Calculated properties

TlInSe2 (space group I4/mcm) / DFT-r2SCAN / Voigt–Reuss–Hill shear modulus 14.11 GPa / Young's modulus (Voigt–Reuss–Hill average) 36.29 GPa / c11 43.31 GPa / c12 16.85 GPa / c13 15.25 GPa [observed: C11 = 42.11 GPa (single crystal, ultrasonic pulse-echo overlap), C12 = 12.59 GPa (single crystal, ultrasonic pulse-echo overlap), C13 = 8.93 GPa (single crystal, ultrasonic pulse-echo overlap)]
cubic NbO2 (space group Pa-3, cubic) / MACE-MPA-0 (machine-learned potential) / Voigt–Reuss–Hill shear modulus 59.55 GPa / Young's modulus (Voigt–Reuss–Hill average) 165.5 GPa / c11 346.7 GPa / c12 202.3 GPa / c44 52.33 GPa / Poisson's ratio (Hill) 0.390 [observed: NbO2 (tetragonal, I41/a): shear modulus = 97.19 GPa (296 K, Hill average from single-crystal constants, ultrasonic pulse), Poisson's ratio = 0.319 (296 K, Hill average from single-crystal constants, ultrasonic pulse)]
hexagonal CaHfCu10 (space group P6/mmm, hexagonal) / PET-OMat-S (machine-learned potential) / Voigt–Reuss–Hill shear modulus 45.96 GPa / Young's modulus (Voigt–Reuss–Hill average) 121.5 GPa / c11 173.6 GPa / c12 79.43 GPa / c13 80.22 GPa / c33 198.7 GPa
cubic Ba2TiRuO6 (space group Fm-3m, cubic) / MACE-MPA-0 (machine-learned potential) / Voigt–Reuss–Hill shear modulus 85.25 GPa / Young's modulus (Voigt–Reuss–Hill average) 218.7 GPa / Poisson's ratio (Hill) 0.283 / v_L (polycrystal) 6.574 km s⁻¹ / speed of sound (shear waves, polycrystal) 3.617 km s⁻¹ / Debye temperature from elastic wave velocities 507.4 K